First-principles data

Compound, Symmetry, System, Theory, Remark, Result, lab value
tellurantimony (Sb2Te3), -, r2SCAN+rVV10 optimized structure, G0W0 from HSE06, -, theoretical band-gap energy 0.50 eV, band gap = 0.28 eV
wurtz-stannite AgCd2GaS4, -, -, BLYP, -, lattice parameter a 8.406 angstrom; b lattice parameter 7.138 angstrom; lattice constant c 6.823 angstrom, "a = 8.139, b = 6.939, c = 6.601 Å (293 K, diffraction, on the paper's own axes)"
orthorhombic Ba2SmInSe5, Cmc21, -, r2SCANh, -, lattice parameter a 4.313 angstrom; b lattice parameter 19.105 angstrom; lattice constant c 13.439 angstrom, "a = 4.287, b = 18.805, c = 13.25 Å (153 K, diffraction, on the paper's own axes)"
spinel HgCr2Se4, -, -, "r2SCAN+rVV10, corrected for spin-orbit coupling", -, ΔEf -0.70 eV/atom, -
Al2W3O12, Pbcn, -, vdW-DF-cx, -, volume per atom 15.5 A^3/atom, -
Bi2Mo2O9, P21/c, -, r2SCAN+D3, D3 may have made this false, volume per atom 14.6 A^3/atom, volume = 14.81 Å³/atom (diffraction)
tetragonal Ba3InS4Cl, I4/mcm, -, DFT-r2SCAN, -, theoretical band-gap energy 3.31 eV, -
ZrB12, Fm-3m, -, rev-vdW-DF2, -, elastic stiffness constant C33 437 GPa; elastic stiffness constant C44 253 GPa; elastic stiffness constant C66 253 GPa, C44 = 265 GPa (low-temperature measurement)
tetragonal GdC2, -, -, "MACE-MPA-0 (a learned potential that was trained on PBE), at its own relaxed structure and not DFT's", -, ΔEf -0.18 eV/atom, formation enthalpy = -25 kcal/mol (298 K)
galenobismutite (PbBi2S4), -, -, MS2, -, elastic stiffness constant C33 72.0 GPa; elastic stiffness constant C44 37.9 GPa; elastic stiffness constant C66 22.9 GPa, -
delta-TaN, Fm-3m, -, PBE+D3, -, ΔEf -0.96 eV/atom, TaN (hexagonal): formation enthalpy = -252.5 kJ/mol
iridarsenite (IrAs2), -, -, AM05, -, lattice parameter a 6.048 angstrom; b lattice parameter 6.066 angstrom; lattice constant c 6.159 angstrom; unit-cell angle β 113.17 degrees, "a = 6.055, b = 6.072, c = 6.159 Å (powder, on the paper's own axes)"